HSE06 predicts that CuCd2InSe4 (Cm) has a computed least direct gap of 0.66 eV. In the lab, CuCd2InSe4 (alloy, F-43m) shows a band gap of 1.05 eV.

QSGW gives PbI2Cl2 (C2/c) a least direct gap by QSGW of 3.54 eV.

PBEsol+DMFT at 600 K with a fixed double counting, paramagnetic predicts that Zr5CuBi3 (P63/mcm) has a paramagnet's gap by DMFT of 0.0 eV, a mass enhancement by DMFT of 1.00, an electronic heat capacity coefficient γ by DMFT, per formula unit of 12.1 mJ/(mol K²), a largest instantaneous local moment along one axis by DMFT of 0.48 μB and a paramagnet's largest lasting local moment along one axis by DMFT of 0.01 μB.

the RPA on formation and cohesion (on r2SCAN's orbitals) gives full-Heusler Co2TiSi (remark: from ferromagnetic hcp Co and hcp Ti) a formation energy by the RPA of -0.539 eV per atom. Experiment gives Co2TiSi (Fm-3m) a formation enthalpy of -245.6 kJ/mol (powder, 298 K, high-temperature direct synthesis calorimetry).

GGA-PBEsol predicts that the (10-12) surface of Zr2PbC (P63/mmc) has a surface energy of 1.8 J/m2.

r²SCAN predicts that intermetallic HfV2Ga4 (I4/mmm) has an energy of formation of -0.4 eV/atom.

r²SCAN predicts that the (1 0 5) intermetallic Sc4TiNi5 surface (P4/mmm) (non-spin-polarized) has a surface energy of 1.5 J/m2.

r²SCAN predicts that the (20-21) surface of SrMg2Bi2 (P-3m1) has a surface energy of 0.5 J/m2.

r²SCAN predicts that the (1 1 2) intermetallic Pd5Au2Sn surface (I4/mmm) has a work function of 4.9 eV.

r²SCAN gives Zr2Zn (I4/mmm) a net moment of 0.0 μB/atom.

r2SCAN+rVV10 gives the (2 0 1) face of sodium calcium iodide Na2CaI4 (Cmmm) an ionization energy of 6.5 eV.

HSE06 gives the strontium gallium tantalum oxide Sr2GaTaO6 (I4/m) a computed least direct gap of 5.70 eV.

HSE06 predicts that the calcium silver fluoride CaAgF5 (P-1) has a computed band gap of 2.6 eV.

r²SCAN predicts that the (102) surface of MgNi2Si2 (I4/mmm) (no spin) has a surface energy of 1.4 J/m2.

r²SCAN gives intermetallic Ti6IrGa (Pm-3) an energy of formation of -0.5 eV/atom.

r²SCAN predicts that ZnIn2SnP4 (I-42m) has a computed band gap of 1.1 eV.

r²SCAN predicts that KMgBi (P4/nmm) has an electronic permittivity by r2SCAN of 8.04.

HSE06 gives the strontium zinc molybdenum oxide Sr2ZnMoO6 (P21/c) a computed least direct gap of 3.85 eV.

r2SCAN+rVV10 gives InO(OH) (Pmn21) a shear modulus of 68 GPa and a Young's modulus of 176 GPa.

the Wannier-Mott model (on r2SCAN's masses and permittivity) predicts that Zn3TeS2 (Cc) (remark: by the Wannier-Mott model) has a binding energy of the lowest singlet exciton on G0W0's levels of 0.0382 eV.

r²SCAN gives intermetallic Ba6Au3In (P21/m) a density of 5.87 g/cm³, an energy above competing phases of 39 meV/atom, a cohesive energy of 3.07 eV/atom and a states at Fermi level of 0.75 per eV per atom.

r²SCAN gives Bi5Ir2O12 (C2/m) a bulk modulus of 121 GPa.

r2SCAN+rVV10 predicts that the lithium scandium selenide Li3Sc5Se8 (R-3m) has an energy of formation of -1.9 eV/atom.

r²SCAN gives the (1 3 1) intermetallic MnPd6Zn5 surface (Cmmm) a work function of 4.2 eV.

r²SCAN gives CaBO2(OH) (P21/c) a density of 2.61 g/cm³, an energy above competing phases of -11 meV/atom and a cohesive energy of 5.76 eV/atom.

r2SCAN+DMFT at 600 K with a fixed double counting, paramagnetic gives intermetallic Fe4Pt (I4/m) a paramagnet's gap by DMFT of 0.0 eV, a largest instantaneous local moment along one axis by DMFT of 2.54 μB and a paramagnet's largest lasting local moment along one axis by DMFT of 2.14 μB.

r²SCAN predicts that the (100) surface of V7W2Mo2 (C2/m) has a surface energy of 3.1 J/m2.

r²SCAN predicts that the barium chromium oxide Ba3CrO6 (R-3) has a density of 5.35 g/cm³, an energy above competing phases of 250 meV/atom and a cohesive energy of 5.07 eV/atom.

HSE06 gives Gd2S3-type Sc2O3 (Pnma) a computed least direct gap of 3.97 eV. In the lab, Sc2O3 (bixbyite, Ia-3) shows a band gap of 6.3 eV.

r²SCAN gives intermetallic Mg2Pd5 (C2/m) an energy of formation of -0.5 eV/atom.

HSE06 gives Al5As3Se3 (Pmm2) a computed least direct gap of 2.03 eV.

r²SCAN predicts that intermetallic Ti2Cu (I4/mmm) has a density of 5.80 g/cm³, an energy above competing phases of -21 meV/atom, a cohesive energy of 4.54 eV/atom and a states at Fermi level of 0.45 per eV per atom.